Computed values

1. ThVN₃ [R3c]: DFT-HSE06 calculated E_g^dir 2.13 eV
2. KNaTa2O6 [R3m]: DFT-r2SCAN V/N 12.5 Å³/atom
3. Sr₂BiNbO₆ [Pc]: DFT-HSE06 magnetization M 0.00 μ_B/atom
4. Na3AuS2 [R-3c]: DFT-HSE06 calculated E_g^dir 3.98 eV
5. La₂NCl [R3̄m]: DFT-r2SCAN V/N 22.0 Å³/atom
6. NiAs-type titanium monoarsenide: DFT-PBEsol logarithmic average phonon frequency ω_log 19.9 meV, electron–phonon coupling constant times mean square phonon energy 197 meV², superconducting thermodynamic critical field B_c at T = 0 K 0 mT
7. ScPd5H3 [Amm2]: DFT-PBEsol E_f -0.50 eV atom⁻¹
8. Li6Ca2MgO6 [R-3]: r2SCAN, averaged at 300 K average hole effective mass 2.01 m0
9. NaSbO₂ (sodium metaantimonite) [P2₁]: DFT-r2SCAN calculated band gap 2.49 eV
10. KZn(SO4)Cl [P3]: DFT-r2SCAN magnetization M 0.00 μ_B/atom
11. LaScCd₂In₂ [P3m1]: DFT-PBEsol smallest principal value of the phonon-limited resistivity tensor at room temperature 26.23 μΩ cm, ratio of the largest to the smallest principal resistivity 3.20, resistivity due to phonon scattering at 77 K, calculated with Ziman's formula 6.79 μΩ cm, phonon-limited temperature coefficient of resistivity α (300 K) 0.35 % per K, Drude relaxation time at room temperature 32.5 fs, PBEsol plasma energy 2.10 eV
12. Ta₂Se [P4/nmm]: r2SCAN+rVV10 spectral width of the hyperbolic region 0.00 eV, chroma C* 7, CIE L* 74, a* (CIE 1976 L*a*b*) 4, b* value 5, lowest plasma energy E_p over electric-field directions 2.18 eV
13. BaNiN [P4₂/mmc]: DFT-r2SCAN largest atomic magnetic moment 0.42 μ_B, μ_0M_s 0.00 T, magnitude of the spin polarization at the Fermi level 0.0 %, FM stabilisation energy against the most favourable competing order -11 meV per magnetic atom
14. TaV₂Os [F4̄3m]: isotropic Eliashberg theory in PBEsol T_c (isotropic Migdal–Eliashberg) 0.0 K
15. YCo₂B₂ [I4/mmm]: r2SCAN+rVV10 solar absorptivity of a planar surface 47 %, plasmonic quality factor −ε_1/ε_2 at 633 nm 0.00, reflectance R at λ = 633 nm 51 %, daylight transmittance at a film thickness of 10 nm 32 %, polarised reflectance contrast ΔR at 633 nm 0 points, ratio of the two largest principal plasma energies (smaller/larger) 0.77
16. YScS2 [R-3m]: DFT-PBEsol electron-phonon resistivity at 300 K 24.1 μΩ cm
17. ScZn₂Ga₃ [P4mm]: r2SCAN, from the optical spectrum intraband plasma frequency 5.25 eV
18. CaBePH [P4/nmm]: a calculation of effective masses (r2SCAN on HSE06's structure, without spin-orbit coupling) smallest principal effective mass of holes 0.41 m0, separation ΔE between the top valence band and the next lower band at the hole band edge 0.00 eV, smallest splitting between the lowest and next conduction bands near the conduction band minimum 0.49 eV, minimum energy spacing between the highest and second-highest valence bands near the band edge 0.00 eV
19. rock-salt RbH [Fm-3m]: a calculation of effective masses (r2SCAN on HSE06's structure, without spin-orbit coupling) r²SCAN mean hole effective mass m_h* 1.13 m0, DOS effective mass of electrons m_de 1.29 m0, minimum directional electron effective mass 0.50 m0, largest principal value of the conduction-band effective mass tensor 0.50 m0, CB to CB+1 separation ΔE at the CBM k-point 3.51 eV, hole density-of-states effective mass 3.45 m0
20. RhAsSe [P2₁3]: DFT-r2SCAN isotope-pure κ_ph at room temperature, averaged over directions (BTE, r2SCAN) 28.55 W/m-K, four-phonon scattering fraction for heat-carrying modes at room temperature from the Boltzmann transport equation with r2SCAN 5 %
21. Y2ZnN2S [P63/mmc], temperature: 300: DFT-r2SCAN maximum directional lattice thermal conductivity at room temperature from the Boltzmann transport equation with r2SCAN 19.60 W/m-K, isotope-pure κ_ph at room temperature, averaged over directions (BTE, r2SCAN) 17.78 W/m-K, four-phonon scattering fraction for heat-carrying modes at room temperature from the Boltzmann transport equation with r2SCAN 5 %, phonon mean free path at 50% cumulative lattice thermal conductivity at room temperature (BTE, r2SCAN) 65.3 nm
22. Cs₂TlI₃ [P3̄m1]: DFT-r2SCAN formation energy with respect to competing phases 13 meV/atom
23. Tl₂InTe₂Se₂ [P4̄m2]: r2SCAN+rVV10 spectral width of the hyperbolic region 1.28 eV, chroma C* 14, CIE L* 64, a* (CIE 1976 L*a*b*) -1, b* value 14, lowest plasma energy E_p over electric-field directions 0.07 eV
24. Bi₂GeO₅ [Cmc2₁]: DFT-r2SCAN highest hole effective mass in any crystal direction 6.01 m0, separation ΔE between the top valence band and the next lower band at the hole band edge 0.49 eV, smallest splitting between the lowest and next conduction bands near the conduction band minimum 1.10 eV, minimum energy spacing between the highest and second-highest valence bands near the band edge 0.26 eV
25. K2NaGaP2 [Ibam]: vdW-DF3-opt2 V/N 25.0 Å³/atom [experimental value: volume = 25.56 Å³/atom (diffraction)]
26. LiMgBS₃ [P6₃22]: DFT-r2SCAN magnetization M 0.00 μ_B/atom
27. NaHF2 [Pnnm]: DFT-r2SCAN crystal density 2.36 g/cm^3, formation energy with respect to competing phases -32 meV/atom, atomisation energy per atom 3.68 eV atom⁻¹ [experimental value: NaHF2 (R-3m): density = 2.14 g/cm³]
28. RbAu(IO3)4 [C2]: DFT-r2SCAN calculated E_g^dir 2.55 eV [experimental value: band gap = 2.5 eV]
29. Ti2N2IBr [Pmm2]: r2SCAN+D4 magnetization M 0.00 μ_B/atom
30. ZrPO3N [Ima2]: r2SCAN+rVV10 calculated band gap 3.95 eV
31. Pb3V2O8 [C2/c]: DFT-r2SCAN crystal density 7.06 g/cm^3, formation energy with respect to competing phases -1 meV/atom, atomisation energy per atom 5.19 eV atom⁻¹
32. LiBaSrAu [Pmmn]: DFT-PBEsol smallest principal value of the phonon-limited resistivity tensor at room temperature 33.68 μΩ cm, ratio of the largest to the smallest principal resistivity 5.36, resistivity due to phonon scattering at 77 K, calculated with Ziman's formula 10.81 μΩ cm, phonon-limited temperature coefficient of resistivity α (300 K) 0.34 % per K, Drude relaxation time at room temperature 12.2 fs, PBEsol plasma energy 2.89 eV